Simulation summary

| compound | symmetry | case | functional | remark | result | lab value |
|---|---|---|---|---|---|---|
| K3W4O12 | No. 229 | at a pressure of 12 GPa | MACE-MPA-0 (machine-learned potential) | - | volume per atom 13 Å³/atom | - |
| Mo3Ru6Co | No. 156 | -0.75% biaxial strain parallel to (0001) | DFT-PBEsol | - | length of lattice vector a 2.689 Å; c lattice constant 21.67 Å; crystal density 11.66 g/cc; average distance from each atom to its closest neighbor 2.616 Å; minimum first-shell coordination distance d_min of Co 2.517 Å; maximum distance from Co to its first-shell neighbors 2.689 Å | - |
| HfZrGe2O8 | I-4 | +2% biaxial strain in the (100) plane, other dimensions held | DFT-PBE | - | average distance from each atom to its closest neighbor 1.875 Å; minimum first-shell coordination distance d_min of Ge 1.818 Å; maximum distance from Ge to its first-shell neighbors 1.822 Å | - |
| In4AlP5 | No. 44 | -1.6% biaxial strain parallel to (100) | DFT-PBE | - | average electron effective mass 0.08 m0 | - |
| W3Co3Ge2Si | No. 189 | lattice parameters set to Ti3Co3Ge2Si values | DFT (LDA) | - | density of states within about 0.2 eV of the Fermi energy 1.206 states/eV per atom | - |
| Fe4Ni | No. 69 | - | EAM (force field) | - | frequency of the lowest Γ-point optical mode (negative values denote imaginary frequencies) 27.83 1/cm | - |
| hexagonal molybdenum phosphide | - | at a pressure of 5 GPa | DFT-PBEsol | - | theoretical VBM–CBM gap 0.0 eV | MoP (P-6m2) at ambient pressure: band gap = 0 eV (a metal, no gap) |
| Sc2BiAlO6 | No. 146 | uniaxial strain ∥ [0001]: -2% | DFT-PBEsol | - | length of lattice vector a 5.367 Å; c lattice constant 14.03 Å; crystal density 6.005 g/cc; average distance from each atom to its closest neighbor 2.002 Å; minimum first-shell coordination distance d_min of Al 1.937 Å; maximum distance from Al to its first-shell neighbors 1.974 Å | - |
| A15 Nb3Si | No. 223 | - | DFT (LDA) | doubtful | density of states within about 0.2 eV of the Fermi energy 1.303 states/eV per atom | - |
| thorium titanate | No. 15 | uniaxial strain ∥ [010]: -0.5% | DFT-r2SCAN | - | volume per atom 12 Å³/atom | unstrained ThTi2O6 (C2/c): volume = 12.11 Å³/atom (diffraction) |
| In4P2AsSb | R3m | +1.6% biaxial strain in the (0001) plane | LAK | - | volume per atom 31 Å³/atom | - |
| Hf4Al3C6 | P63/mmc | - | MACE-MPA-0 (machine-learned potential) | - | isotropic shear modulus μ (Hill approximation) 152.7 GPa; polycrystalline Young's modulus (Hill) 376.9 GPa; stiffness matrix element C11 474.9 GPa; stiffness matrix element C12 156.6 GPa; stiffness matrix element C13 127.3 GPa; stiffness matrix element C33 373.3 GPa | - |